First-principles data

PBEsol gives the Fe-Co-Pt compound FeCoPt in I4mm, No. 107 (remark: doubtful) a mean nearest-neighbour (NN) spacing of 2.490 angstrom and a c of 10.33 angstrom. rev-vdW-DF2 predicts that Bi4SeS in P-3m1 has a ΔHf of -0.2 eV per atom. HSE06@PBE gives the potassium sulfide K2S3 in Cmc21, No. 36 a computed electronic band gap of 2.3 eV. rVV10 predicts that VSTe in P3m1 (on the lattice of HfSTe) has a DOS within ~0.4 eV of EF of 0.918 states/eV per atom, a spin polarization near the Fermi level of 74.68 % and a maximum local spin moment of 1.447 Bohr magnetons. LDA predicts that the indium telluride InTe in P63/mmc, No. 194 (remark: without LO-TO splitting) has a highest optical phonon frequency at Γ of 215 1/cm. GFN1-xTB (tight binding) gives C1 Si6 Sn1 in P-42m, No. 111 (remark: without LO-TO splitting) a highest optical phonon frequency at Γ of 474 1/cm. PBEsol predicts that HgTe in F-43m has a V/N of 35 Å³/atom. As measured, HgTe (F-43m) has a volume of 33.85 Å³/atom (diffraction). PBE+U predicts that the rubidium vanadium molybdenum oxide Rb2VMo3O12 in C2, No. 5 has a ΔHf of -2.2 eV per atom. PBEsol predicts that S1 Se1 V2 in Pmmn, No. 59 has a DOS within ~0.2 eV of EF of 0.859 states/eV per atom. optB86b-vdW+U predicts that the magnesium cadmium cobalt oxide MgCd2CoO4 in Cm, No. 8 (-4.5% uniaxial strain along [001]) has a total magnetic moment per atom of 0.0 μB per atom. PBEsol predicts that Mn2CuZn in P4/mmm has a V/N of 13 Å³/atom. LDA gives O4 Si1 Zr1 in F-43m, No. 216 (-1.5% biaxial strain in the (110) plane, other dimensions held) (remark: without LO-TO splitting) a highest optical phonon frequency at Γ of 1109 1/cm. When unstrained O4 Si1 Zr1 (zircon, tetragonal, I41/amd) is measured, the highest zone-centre phonon is 1008 cm⁻¹ (Raman spectroscopy).